Task: estimate the r2SCAN+D3(BJ)-ATM result for a (100)-oriented surface of B$_2$NP in Pmn2$_1$ (t$_{film}$ = 10.0 Å).
Answer: theoretical band gap 1.5 eV

Task: estimate the r2SCAN+D3(BJ)+SOC result for a (110)-oriented surface of PdMoHf$_2$ in Fm-3m (t$_{film}$ = 11.5 Å).
Answer: surface energy γ 2.6 J/m^2

Q: What does DFT (LDA) give for Se replacing P (site 2 of 2) in ordered InP$_{0.6}$As$_{0.4}$ in C2/m (1/9 substitution)?
A: The D(E) averaged from about 0.4 eV below to about 0.4 eV above E$_F$ is 0.442 states/eV per atom.

Task: estimate the DFT (r2SCAN) result for a (010)-oriented surface of BaI$_4$ in P-1 (t$_{film}$ = 15.7 Å).
Answer: mean nearest-neighbour distance 3.156 angstrom, slab thickness between the outermost nuclei 14.70 angstrom and minimum nearest-neighbour distance 2.914 angstrom

Q: What does DFT (r2SCAN) give for a (11-20)-oriented surface of Nb2WTiC4 in R3m, No. 160 (4.6 Å slab)?
A: The mean nearest-neighbour distance is 2.113 angstrom, the slab thickness between the outermost nuclei is 3.232 angstrom and the minimum nearest-neighbour distance is 2.042 angstrom.

Task: estimate the hybrid DFT (HSE06) result for a two-dimensional structure of TlLaI.
Answer: theoretical largest gap near E$_F$ 0.663 eV and theoretical energy gap between occupied and unoccupied states 0.663 eV

Q: What does vdW-DF-cx give for a (001)-oriented surface of indium orthotantalate in C2/m (t$_{film}$ = 6.6 Å)?
A: The conduction band minimum below the vacuum level is 6.0 eV.

Q: What does TASK give for a (110)-oriented surface of PtRhMnMg in F-43m (t$_{film}$ = 4.3 Å)?
A: The theoretical band gap is 0.0 eV.

Q: What does PET-OMAD-S (machine-learned potential) give for Pd substituting for Au (next to 2 Au and 10 Cu) in Au3Cu13 in Amm2 (1 in 6)?
A: The ΔE$_{sub}$ is -0.3 eV.

Task: estimate the hybrid DFT (HSE06) result for the (110) surface of MnRh2Ga in Fm-3m (6.3 Å film).
Answer: theoretical band gap 0.0 eV

Q: What does hybrid DFT (HSE06) give for a two-dimensional structure of ordered MoS$_{0.5}$Te$_{1.5}$ in C2/m (1-layer-thick film)?
A: The theoretical min. direct gap is 1.584 eV.

Q: What does BEEF-vdW give for InFeTi$_2$ in P-1?
A: The theoretical band gap is 0.0 eV.

Q: What does DFT-PBEsol give for iron monoboride in I4$_1$/amd?
A: The mean atomic volume is 8 Å³ per atom.
Experimentally, FeB (Pnma) has a volume of 8.23 Å³/atom (300 K, diffraction).

Q: What does SOGGA give for P replacing N (site 1 of 4) in ordered Sc$_{0.875}$Al$_{0.125}$N in Pmmm (1/16 substitution)?
A: The ΔE$_{sub}$ is 3.1 eV.

Q: What does hybrid DFT (HSE06) give for K replacing Ti in tetragonal strontium titanium trioxide in I4/mcm (1/8 substitution)?
A: The ΔE$_{sub}$ is 15.1 eV.

Task: estimate the PBEsol+SOC result for Hf replacing Sc in Pt$_2$RhSc in P4/mmm (1/8 substitution).
Answer: D(E) averaged from about 0.4 eV below to about 0.4 eV above E$_F$ 0.783 states/eV per atom